compound, space group, case, method, remark, result, observed
GeO₂, "Fm3̄m, #225", -, WC, -, structural energy difference relative to the Fd3̄m form 165.3 meV per atom, -
Fe₃Co₂Ni, "P4/mmm, #123", "-3.6% equibiaxial strain in (001), other strain components zero", MEAM (force field), -, strain energy 43.27 meV per atom; half-trace of the in-plane stress tensor (compression negative) -18.11 GPa, -
ordered GaSe₀.₅S₀.₅, -, nanosheet, r2SCAN meta-GGA, doubtful, CBM depth below vacuum 3.61 eV, -
MoGeSi, "I4mm, #107", biaxially strained by -1% in the (001) plane, DFT (PBE), -, V/N 14.3 Å³/atom, -
ordered Ta₀.₅Nb₁.₅VC₃, "C2/m, #12", +0.8% [010] uniaxial strain, PET-MAD-S 1.6 (machine-learned potential), -, V/N 10.6 Å³/atom, -
rutile-type ZrO2, P42/mnm, -, SCAN, doubtful: it includes the strain energy of another functional's geometry, formation energy per atom -3.78 eV per atom, ZrO2 (phase not stated): formation enthalpy -1100.8 kJ/mol (298 K)
VWCN, "P3m1, #156", in the NbWCN lattice, r2SCAN meta-GGA, -, D(E) averaged from about 0.2 eV below to about 0.2 eV above EF 0.153 states/eV per atom; Fermi velocity averaged over the Fermi surface 2.744 10⁵ m/s, -
CoAuGeSi, "Pmn2₁, #31", -, DFT (PBEsol), -, cell parameter a 3.571 Å; unit-cell parameter b 5.481 Å; unit cell dimension c 5.979 Å; density ρ 10.12 g/cm^3; mean nearest-neighbour distance 2.372 Å; shortest center-to-vertex distance in the Au coordination polyhedron 2.365 Å, -
Pt4SiGe, P-6m2, -, MACE-MPA-0 (machine-learned potential), -, V/N 15.3 Å³/atom, -
AgCo₃, "Pm3̄m, #221", in the RhCo₃ lattice, DFT (PBE), -, mean nearest-neighbour distance 2.562 Å; average distance from the Ag site to its 12 nearest neighbors 2.562 Å, -
ordered In₀.₅Al₀.₅Se₀.₅Te₀.₅, "P3m1, #156", -, DFT-LDA, -, directional harmonic mean hole mass ⟨1/mh*⟩⁻¹ 0.367 m₀, -
Ge3Si3N8, Imm2, -, optB88-vdW, -, formation energy per atom -0.64 eV per atom, -
FeGeO3, C2/c, +3% biaxial strain in the (001) plane, DFT (PBE), -, cell parameter a 10.82 Å; unit-cell parameter b 9.363 Å; unit cell dimension c 5.482 Å; density ρ 4.577 g/cm^3; mean nearest-neighbour distance 1.822 Å; shortest center-to-vertex distance in the Fe coordination polyhedron 1.962 Å, "FeGeO3 (C2/c): a = 9.787, b = 9.132, c = 5.195 Å (powder, X-ray diffraction, on the paper's own axes)"
FeB, "Pnma, #62", +2.4% [010] uniaxial strain, MACE-MPA-0 (machine-learned potential), -, V/N 7.9 Å³/atom, "unstrained FeB (Pnma): volume 8.23 Å³/atom (300 K, diffraction)"
Pb₂ZrRuO₆, "P4/mmm, #123", -, DFT (PBEsol), doubtful, maximum spin magnetic moment on a single atom 0.970 Bohr magnetons, -
CaHgGeSb₂, "P6̄m2, #187", "-2.4% equibiaxial strain in (0001), other strain components zero", r2SCAN meta-GGA, -, D(E) averaged from about 0.2 eV below to about 0.2 eV above EF 0.550 states/eV per atom; strain energy 12.52 meV per atom; half-trace of the in-plane stress tensor (compression negative) -2.730 GPa, -
V₂Ag₄GaSi, "R3̄m, #166", -, SevenNet-l3i5 (machine-learned potential), -, formation energy per atom 0.25 eV per atom, -
ordered W₀.₂₅Mo₀.₇₅Te₂, "P6̄m2, #187", +3% [0001] uniaxial strain, HSE06@PBE, -, calculated minimum direct band gap 1.513 eV, -
ordered Al₀.₇₅In₀.₂₅N, "Pm3̄m, #221", -, PBE0@PBE, -, calculated bandgap energy 4.04 eV, -
Na₂In₂GeS₆, "Cc, #9", +2.25% [100] uniaxial strain, DFT-LDA, -, average electron effective mass 0.26 m₀, -
ZrSnSe₄, "C2/m, #12", +2% [001] uniaxial strain, DFT-LDA, -, V/N 24.4 Å³/atom, -
α-quartz SiO₂, "P3₂21, #154", -, DFT (PBEsol), -, calculated bandgap energy 5.70 eV, band gap 8.9 eV (α-quartz)
Sr₃HfSn₂O₉, "P4/mmm, #123", in the Sr₃HfTi₂O₉ lattice, DFT (PBEsol), -, calculated minimum direct band gap 3.206 eV, -
TiSi₂O₆, "C2, #5", biaxially strained by -1% in the (100) plane, r2SCAN meta-GGA, doubtful, average electron effective mass 7.09 m₀, -
ordered Ta₀.₅Nb₀.₅Al₃, "P4/mmm, #123", biaxially strained by +0.5% in the (001) plane, DFT (PBEsol), -, calculated bandgap energy 0.00 eV, -
rock-salt InP, Fm-3m, -, DFT (PBE), -, D(E) averaged from about 0.2 eV below to about 0.2 eV above EF 0.527 states/eV per atom; Fermi velocity averaged over the Fermi surface 7.130 10⁵ m/s, -
Mn₂CrGaO₅, "P6₃/mmc, #194", -, PBE+U, -, maximum spin magnetic moment on a single atom 4.550 Bohr magnetons, -
ordered Hf₀.₈Zr₀.₂C, "I4/mmm, #139", biaxially strained by +1.5% in the (001) plane, r2SCAN meta-GGA, -, V/N 12.9 Å³/atom, -
Na₄PtO₄, "I4/m, #87", -, DFT (PBE), -, second-order elastic constant C33 105.6 GPa; second-order elastic constant C44 16.36 GPa, -
Au₃InSn₄, "P3̄m1, #164", biaxially strained by -0.75% in the (112̄0) plane, PET-MAD-S 1.6 (machine-learned potential), -, strain energy 0.458 meV per atom; half-trace of the in-plane stress tensor (compression negative) -0.410 GPa, -
α-Mg, -, under 1 GPa pressure, DFT (PBE), doubtful, Fermi velocity averaged over the Fermi surface 9.198 10⁵ m/s, -
Sr2ZrNbO6, P4/mmm, -, DFT (PBE), -, cell parameter a 4.117 Å; unit cell dimension c 8.249 Å; density ρ 5.409 g/cm^3; mean nearest-neighbour distance 2.215 Å, -